First-principles data

DFT (r2SCAN) run on TlMnF3 (thallium manganese fluoride) in Pm-3m, +0.75% uniaxial strain parallel to [001] finished: magnetic moment = 0.00 μB/atom
DFT (PBEsol) run on FeCo2Ga in Cmmm, +2% biaxial strain in the (001) plane finished: lattice constant a = 5.728 Å, lattice constant b = 11.54 Å, lattice constant c = 2.800 Å, density = 8.735 g/cm³, mean distance to the nearest neighbour = 2.446 Å, shortest distance from Fe to its first shell of neighbours = 2.432 Å
revTPSS run on FeNi in P-6m2 finished: density of states within about 0.2 eV of the Fermi level = 0.837 states/eV per atom, mean Fermi velocity = 3.414 10⁵ m/s, spin polarisation near the Fermi level = -61.41 %, largest spin moment on one atom = 2.598 μB [experiment: FeNi (alloy, Fm-3m): ordered moment = 2.6 μB (for Fe, neutron diffuse scattering)]
BLYP run on HfGeSi2O8 in P3m1, at 1.5 GPa finished: electron effective mass = 0.73 m_e